1. LiVOS (space group R3m), (11-20) surface, 8.9 Å film: PBEsol (remark: doubtful: the cells may differ in a second way, such as a distortion that only some of them made, so their differences needn't come from the stated change) electron affinity 3.62 eV
2. cubic K$_{2}$SiF$_{6}$ (110) surface, 8.6 Å slab: r2SCAN theoretical minimum direct energy gap 7.857 eV; vs expt.: bulk K2SiF6 (Fm-3m): optical gap 9.6 eV (powder, 7.3 K, exciton peak in synchrotron VUV luminescence excitation spectrum)
3. zinc tin arsenide ZnSnAs$_{2}$ (space group P3m1), neutral Zn vacancy (V$_{\mathrm{Zn}}$), supercell of 36 atoms: LDA (remark: doubtful) total spin magnetic moment of the cell 0.174 μB, maximum spin magnetic moment on a single atom 0.033 μB
4. TiCrSi2 (space group Imm2), (100) surface, 7.4 Å film: MACE-MPA-0 (machine-learned potential) surface energy σ 1.94 J/m2
5. ordered Ta$_{0.5}$Nb$_{0.5}$C (11$\bar{2}$0) surface (space group P$\bar{6}$m2), 5.6 Å slab: PBE WF 3.84 eV
6. 4H-ZnS (space group P63mc), In substituting for Zn (site 2 of 2), 25% In: WC (remark: doubtful: the moment doesn't fit the electron count, so bands are partly filled on this k-mesh) total spin magnetic moment of the cell 0.632 μB, maximum spin magnetic moment on a single atom 0.142 μB
7. Hf$_{2}$Zr$_{2}$S$_{4}$TeSe$_{3}$, atomically thin sheet: PBE valence band maximum below the vacuum level 5.52 eV
8. SnO (space group Pmn21), sheet, 1 layer: PBE0@PBE theoretical energy gap 4.07 eV; vs expt.: SnO (P4/nmm): optical gap 4.2 eV (nanostructure, 1 layer, electron energy-loss onset)
9. tin copper oxide SnCuO$_{2}$ (space group P4mm), atomically thin sheet, N = 3 layers: PBE+D3(BJ) (remark: doubtful) average interlayer spacing 4.326 angstrom
10. L21 Ru$_{2}$FeSi, substitutional Au impurity at the Ru site (Au$_{\mathrm{Ru}}$), 1 out of 16: PBE DOS near E$_{F}$ (about ±0.4 eV) 0.663 states/eV per atom, spin polarization near E$_{F}$ 11.22 %, maximum spin magnetic moment on a single atom 3.083 μB
11. Cd2PbO4 (space group Fd-3m): MACE-MPA-0 (machine-learned potential) mean atomic volume 15.2 Å^3/atom
12. silver telluride Ag$_{4}$Te$_{3}$ (space group R$\bar{3}$m), (10$\bar{1}$1) surface plane, 7.2 Å slab: PBEsol mean nearest-neighbor separation 2.671 angstrom, slab thickness d between the centres of the outermost atoms 6.083 angstrom, shortest interatomic distance d$_{min}$ 2.638 angstrom
13. ZrTa4C5 (space group R-3m), Cl substituting for C (site 2 of 3), 1 in 20: PBEsol DOS near E$_{F}$ (about ±0.4 eV) 0.295 states/eV per atom
14. O3-NaCoO2 (space group R-3m), neutral H interstitial, 28-atom cell: PBEsol theoretical widest DOS gap near the Fermi level E$_{F}$ 0.554 eV, theoretical HOMO-LUMO gap 0.554 eV
15. Mn$_{3}$ZnCo$_{2}$Ga$_{2}$N$_{2}$ (space group Fmmm): PBE (remark: doubtful) magnetization M 0.49 μ_B/atom
16. delafossite AgAlO$_{2}$ (space group R$\bar{3}$m), substitutional Sc impurity at the Al site (Sc$_{\mathrm{Al}}$), 1 out of 7: PBE substitution energy E$_{sub}$ -0.76 eV
17. intermetallic Zr$_{3}$Ag (space group Pm$\bar{3}$m), neutral interstitial O atom (O$_{\mathrm{i}}$), supercell of 32 atoms: PW91 DOS near E$_{F}$ (about ±0.4 eV) 1.173 states/eV per atom
18. tantalum oxide Ta$_{2}$O$_{5}$ (space group Cm), neutral O vacancy (V$_{\mathrm{O}}$) (site 8 of 11), 42-site supercell, μ_O at the O-rich limit: r2SCAN formation enthalpy 5.33 eV
19. SiGe3 (space group Cc): PBE mean Si–neighbor distance (4 nearest neighbors) 2.447 angstrom, mean Ge–neighbor distance (4 nearest neighbors) 2.496 angstrom
20. ordered Sn$_{0.1}$Si$_{0.4}$Ge$_{0.5}$ (space group Cm): PBEsol lattice parameter a 6.928 angstrom, b 4.002 angstrom, c 16.56 angstrom
21. hexagonal CdSe (11$\bar{2}$0) surface, 6.4 Å slab: revTPSS electron affinity 3.92 eV; vs expt.: CdSe (hexagonal, P63mc): electron affinity 4.95 eV
22. baddeleyite-type HfO$_{2}$ (010) surface, 7.7 Å slab: PBE electron affinity 1.75 eV; vs expt.: HfO2 (phase not stated): electron affinity 2.7 eV
23. WMoTe3S, sheet: PBEsol (remark: doubtful) WF 4.24 eV
24. GeSb$_{2}$SeTe$_{3}$ (space group R3m): LDA (remark: doubtful: the gap is so narrow that the bands may be inverted) electron effective mass 0.12 m0